DFT results

Within hybrid DFT (HSE06), RbCaIrH6 (P3m1) is found to have a computed minimum vertical gap between the valence and conduction bands of 4.70 eV.
NaLiI2 (Pna2_1) was studied in r2SCAN+rVV10, where its cell volume per atom equals 37 Å3/atom.
RaAsS3 (C2/m) was studied in G0W0 with spin-orbit coupling, where its computed bandgap energy equals 3.2 eV.
Within DFT (r2SCAN), Ba(OH)F (Pmn2_1) is found to have a static relative permittivity of 10.
LiScIrAs (F-43m) was studied in mBJ, where its computed TB-mBJ direct–fundamental bandgap difference ΔEg equals 0.09 eV.
Within DFT-PBEsol, YCoGa2 (Cmcm) (compare: mixture) is found to have a band gap calculated with the PBEsol functional of 0.00 eV.
LiLu2O2N (P-3m1) was studied in DFT (r2SCAN), where its E_f equals -2.8 eV atom⁻¹.
LuPdSn (P-62m) was studied in DFT (r2SCAN), where its density ρ equals 10.65 g/cm³, its energy above the lowest-energy combination of other phases equals -99 meV/atom, its cohesive energy Ec equals 4.82 eV atom⁻¹ and its Fermi-level density of states equals 0.36 per eV per atom.
Within r2SCAN+rVV10, Si9Sb (I-4m2) is found to have a density ρ of 2.94 g/cm³, an energy above the lowest-energy combination of other phases of 131 meV/atom, a cohesive energy Ec of 4.48 eV atom⁻¹ and a Fermi-level density of states of 0.27 per eV per atom.
Within DFT (r2SCAN), K2TeOF4 (Cmcm) is found to have a density ρ of 3.53 g/cm³, an energy above the lowest-energy combination of other phases of 9 meV/atom and a cohesive energy Ec of 3.74 eV atom⁻¹.
BiMnTe2I (P3m1) was studied in r2SCAN+rVV10, where its cell volume per atom equals 33 Å3/atom.
SnSb2 (P-3m1) was studied in DFT-PBEsol, where its cell volume per atom equals 28 Å3/atom.
Sr2BiInO6 (R-3) was studied in DFT (r2SCAN), where its smallest direct gap of the r2SCAN band structure underlying the model equals 1.33 eV.
Within DFT (r2SCAN), antiperovskite Y3InC is found to have a mean absorption cross section per unit volume of a small sphere in water at wavelengths from 400 to 700 nm of 11.6 μm² per μm³.
NiHfS2 (P3m1) was studied in DFT (r2SCAN), where its density ρ equals 7.48 g/cm³ and its cohesive energy Ec equals 5.55 eV atom⁻¹.
SrBi2O4 (C2/m) was studied in r2SCAN+rVV10, where its largest principal effective mass of holes equals 23.81 m_e, its VB1–VB2 splitting at the VBM equals 0.39 eV, its smallest vertical gap to the next band up among states near the conduction band edge equals 0.24 eV and its smallest energy separation to the next band among states near the valence band maximum equals 0.16 eV.
Within PET-OMat, TaOsSb (F-43m) is found to have an isochoric thermal pressure coefficient γV (ML potential, 300 K) of 3.39 MPa/K.
Sc2MgAu (Fm-3m) was studied in DFT-PBEsol, where its E_f equals -0.4 eV atom⁻¹.
BaIrGe3 (I4mm) was studied in DFT (r2SCAN), where its phonon-limited resistivity at 300 K along the most conductive direction (r2SCAN) equals 23.02 μΩ cm.
Measurements on Bi2Te3 (R-3m) find a formation enthalpy of -77.4 kJ/mol (298 K). Within rev-vdW-DF2, Bi2Te3 (R3m) is found to have an E_f of -0.2 eV atom⁻¹.
Within r2SCAN+rVV10, TaSbO4 (C2/c) is found to have an E_f of -2.5 eV atom⁻¹.
As measured, SnS2 (P-3m1) has a band gap of 2.28 eV (single crystal, XPS and inverse photoemission). 2H-SnS2 (P-3m1) was studied in HSE06+D3, where its computed bandgap energy equals 2.2 eV.
Within DFT (r2SCAN), Hf2TaAuB4 (P-6m2) is found to have a density ρ of 13.45 g/cm³, an energy above the lowest-energy combination of other phases of 144 meV/atom, a cohesive energy Ec of 6.90 eV atom⁻¹ and a Fermi-level density of states of 0.22 per eV per atom.
Experimentally, LaNbO4 (C2/c) has a bulk modulus of 111 GPa. LaNbO4 (P2_1/c) was studied in DFT (r2SCAN), where its compression modulus equals 129 GPa.